ScTeCl, sheet, on the lattice of GaTeCl by DFT-PBE => electron affinity 5.17 eV
AlIn2N3 (space group P-3m1, No. 164) by DFT-PBE => energy of formation -0.07 eV/atom
MoBaS3 (space group P6_3/mmc, No. 194) by DFT (LDA) => density of states within about 0.2 eV of the Fermi level 0.507 states/eV per atom, spin polarisation near the Fermi level 51.70 %, largest spin moment on one atom 0.995 μB
orthorhombic perovskite NbKO3 by TPSS => calculated band gap 2.32 eV
GaIn3Ag3Sb (space group Pm, No. 6), cell parameters taken from Ag3In3SnSb by DFT-r2SCAN => mean distance to the nearest neighbour 2.794 Å, mean distance from the Ga site to its 10 nearest neighbours 3.204 Å
Sn2TiS5Se (space group P3m1, No. 156), cell parameters taken from HfSn2S5Se by DFT-r2SCAN => hole mass (harmonic mean over directions) 0.713 m_e
Pt2LiS3 (space group R-3m, No. 166) by DFT-PBEsol (remark: doubtful) => mean electronic relative permittivity 11.47, long-wavelength refractive index (mean over directions) 3.387
MnKH3 (space group Pm-3m, No. 221) by PET-OMat-S (machine-learned potential) => lowest optical phonon at the zone centre (negative if imaginary) 165.3 cm⁻¹
β-Ga2O3 (space group C2/m, No. 12) by PBE0@PBE => calculated band gap 4.75 eV; vs experiment: band gap 4.9 eV (direct)
Sn2VS3Se3 (space group P3m1, No. 156), uniaxially strained by -1.2% along [1-100] by DFT (LDA) => density of states within about 0.2 eV of the Fermi level 0.261 states/eV per atom, spin polarisation near the Fermi level 67.06 %, largest spin moment on one atom 1.106 μB
CrZrN2 (space group P-3m1, No. 164), cell parameters taken from ZrMoN2 by DFT-PBEsol => net moment 0.49 μB/atom
Sn2SSe (space group Pmn2_1, No. 31) by DFT-PBE => calculated band gap 0.57 eV
In3Cu3VTi (space group P4mm, No. 99) by DFT-PBEsol => lattice constant a 4.244 Å, lattice constant c 7.082 Å, density 8.251 g/cm³, mean distance to the nearest neighbour 2.631 Å
TiPbO3 (space group Amm2, No. 38) by CHGNet 0.3.0 (machine-learned potential) => volume 13.0 Å³/atom; vs experiment: TiPbO3 (P4mm): volume 12.68 Å³/atom (298 K, diffraction)
Ti2CN (space group P4/mmm, No. 123), uniaxially strained by +1% along [100] by DFT-PBEsol => density of states at the Fermi level 0.311 states/eV per atom, mean Fermi velocity 6.080 10⁵ m/s, energy relative to the unstrained cell 1.420 meV/atom, uniaxial stress, positive in tension 4.838 GPa
Nb2MgO6 (space group P4_2/mnm, No. 136) by MACE-MPA-0 (machine-learned potential) => energy of formation -2.78 eV/atom; vs experiment: Nb2MgO6 (Pbcn): formation enthalpy -2576 kJ/mol (powder, DSC heat of reaction of MgO with Nb2O5)
Pt7ZrSi5Ge3 (space group Pm, No. 6) by PET-OMat-S (machine-learned potential) => shear modulus (Hill average) 39.99 GPa, Young's modulus (Hill average) 109.7 GPa, Poisson's ratio (Hill average) 0.371, longitudinal speed of sound in a polycrystal 4.131 km/s, transverse speed of sound in a polycrystal 1.869 km/s, elastic Debye temperature 246.7 K
Al2PSb (space group R3m), -1.6% biaxial strain in the (11-20) plane by DFT-PBEsol => strain normal to the (11-20) plane 1.122 %
dolomite-type CaB2SnO6 by MACE-MPA-0 (machine-learned potential) => volume 11.4 Å³/atom; vs experiment: volume 10.96 Å³/atom (diffraction)
SnNiHo (space group Pnma, No. 62) by DFT-PBE => volume 20.2 Å³/atom
Co6MoW (space group P-6m2, No. 187) by PET-OMat-S (machine-learned potential) => volume 11.5 Å³/atom
SnGe3S4 (space group Cm, No. 8) by HSE06@PBE => calculated smallest direct gap 1.400 eV; vs experiment: Ge0.75Sn0.25S (Pnma): smallest direct gap 1.43 eV (nanostructure, diffuse reflectance)
CsCl-type CdSr by r²SCAN+D3(BJ) => density of states within about 0.2 eV of the Fermi level 0.671 states/eV per atom, mean Fermi velocity 6.392 10⁵ m/s
Ti11MgSi8 (space group P4/m, No. 83) by optB88-vdW => density of states within about 0.4 eV of the Fermi level 0.753 states/eV per atom
NiTaSi2 (space group P4/mmm, No. 123) by DFT-r2SCAN => density of states within about 0.2 eV of the Fermi level 0.557 states/eV per atom, mean Fermi velocity 4.485 10⁵ m/s
chalcopyrite ZnGeAs2 (space group I-42d, No. 122) by DFT-r2SCAN => bulk modulus 71 GPa
RuCo2Si6 (space group P-3m1) by DFT (LDA) => volume 12.9 Å³/atom
MnNa2N2 (space group P-3m1, No. 164) by SevenNet-l3i5 (machine-learned potential) (remark: without LO-TO splitting) => top optical phonon 552 cm-1
ZnCdTe2 (space group P3m1, No. 156), ε_biax = +3% in the (0001) plane by DFT-PBEsol => energy relative to the unstrained cell 13.38 meV/atom, mean in-plane stress, positive in tension 2.308 GPa
L12 Ni3Mn by DFT-r2SCAN => density of states at the Fermi level 0.420 states/eV per atom, mean Fermi velocity 4.636 10⁵ m/s, spin polarisation near the Fermi level -23.19 %, largest spin moment on one atom 3.468 μB; vs experiment: ordered moment 3.2 μB (for Mn, ordered alloy)
Hg2AsCl (space group P3m1, No. 156), cell parameters taken from Cd2AsCl by MACE-MPA-0 (machine-learned potential) => lowest optical phonon at the zone centre (negative if imaginary) -29.72 cm⁻¹
L21 MnCo2Ti by DFT-PBE => volume 12.4 Å³/atom